First-principles data

HgPd2Cu3 (P-3m1) by DFT-HSE06 => V/N 14 Å³/atom
Tl3VSe4 (I-43m) by DFT-PBEsol => computed minimum direct band gap 1.517 eV
scheelite-type yttrium vanadate, +1% axial strain in the [001] direction by PET-OMat-S (machine-learned potential) => strain energy 0.512 meV/atom, axial stress under uniaxial loading (tensile positive) 1.345 GPa
MgLaPtAu (#160) by DFT-PBEsol => electron-phonon resistivity at 300 K 15 micro-ohm cm
Bi3AsSe6 (#160), +2% (0001) biaxial strain by SevenNet-0+D3(BJ) (machine-learned potential) => min. optical phonon freq. at Γ (imag. as negative) -62.66 1/cm
germanium disulphide (#122), -1.2% axial strain in the [110] direction by DFT-r2SCAN => average lateral strain 0.291 %
CdGdPtGe2 (#119) by DFT-HSE06 => V/N 20 Å³/atom
MnFe2Co (#166) by optB88-vdW => computed Eg 0.0 eV
HfV2WO10 (#75) by DFT-PBEsol => bulk elastic modulus 108 GPa
Sc2Ir3Zn (#164) by DFT-HSE06 => density of states N(E) averaged over approximately EF ± 0.2 eV 0.279 states/eV per atom, GH 86.74 GPa, isotropic Young's modulus in the Voigt–Reuss–Hill (VRH) scheme 226.0 GPa, c11 315.1 GPa, c12 131.8 GPa, c13 127.0 GPa
Ge3Si5 (#115), +1.2% (110) biaxial strain by HSE12s => computed Eg 0.9 eV
MgLaCuP2 (#156), -1.6% (11-20) biaxial strain by r²SCANh+SOC => computed minimum direct band gap 1.895 eV, strain energy 5.635 meV/atom, avg. in-plane stress (+ = tension) -2.803 GPa
CsRbAlInO4 (#10) by DFT-PBEsol => GH 49.24 GPa, isotropic Young's modulus in the Voigt–Reuss–Hill (VRH) scheme 127.8 GPa, νH 0.298, vL (polycrystal) 5.319 km s⁻¹, shear sound speed (polycrystalline) 2.853 km s⁻¹
Sn2TiSiO6 (#146) by r²SCAN+rVV10 => heat of formation -2.4 eV per atom
Y2InS (R-3m), on the lattice of Sc2InS by LDA (VWN) => density of states N(E) averaged over approximately EF ± 0.2 eV 0.492 states/eV per atom
Co2SnGe2 (#164) by DFT-HSE06 => bulk elastic modulus 139 GPa
Fe4Ga3 (#139), using the Fe4Al3 cell parameters by DFT-PBEsol => min. optical phonon freq. at Γ (imag. as negative) 93.71 1/cm
wurtzite indium monoantimonide (#186), [1-100]–[0001] shear strain: +1.8% by PET-OMat-S (machine-learned potential) => strain energy 0.635 meV/atom, shear stress σs 0.295 GPa
TaMoCN (Imm2) by MACE-MPA-0 (machine-learned potential) => bulk elastic modulus 369 GPa
Cs3Ga3Sb2AsH3 (#146) by DFT-PBEsol (remark: doubtful) => direction-averaged optical dielectric constant 9.525, orientationally averaged refractive index in the long-wavelength limit 3.086
eta-trimanganese dinitride (#139), -2.4% axial strain along [001] at fixed cross-section by DFT-HSE06 => density of states N(E) averaged over approximately EF ± 0.4 eV 0.152 states/eV per atom, largest local magnetic moment (spin contribution) 3.873 μ_B, strain energy 7.567 meV/atom, axial stress under uniaxial loading (tensile positive) -9.121 GPa; vs experimental value: unstrained Mn3N2 (I4/mmm): ordered moment 3.4 μB (for Mn, 11 K, neutron powder diffraction)
MgInBr2Cl (#123) by DFT-HSE06 (remark: doubtful: it includes the strain energy of another functional's geometry) => mixing energy relative to MgInCl3 and MgInBr3 in the Pm-3m structure -4.157 meV/atom
Au2AgZn (P4/mmm), at 6 GPa by AM05 => min. optical phonon freq. at Γ (imag. as negative) 74.64 1/cm
aluminium antimonate (#63), using the AlAsO4 cell parameters by GW (G₀W₀@HSE06) => computed Eg 4.4 eV
AgAl4 (#166) by DFT-PBEsol => electron-phonon resistivity at 300 K 5 micro-ohm cm
Al5PAs2Sb2 (Imm2) by DFT-r2SCAN => heat of formation -0.5 eV per atom
Ta2WAl9 (#69) by r²SCAN-L => V/N 15 Å³/atom
Ta2Ru (P-3m1) by AM05 => computed Eg 0.0 eV
BaCaSiBi (#47) by PET-OMAD-S (machine-learned potential) (remark: without LO-TO splitting) => ω_max(Γ) 184 1/cm
TiSi3C4 (#156), pressurized to 5 GPa by mBEEF => V/N 11 Å³/atom
BaCu2HfS4 (#23), -1.2% axial strain in the [100] direction by AM05 => strain energy 0.718 meV/atom, axial stress under uniaxial loading (tensile positive) -0.834 GPa
Ga2Al4N5P (#156), +1.5% (11-20) biaxial strain by DFT-PBEsol => V/N 12 Å³/atom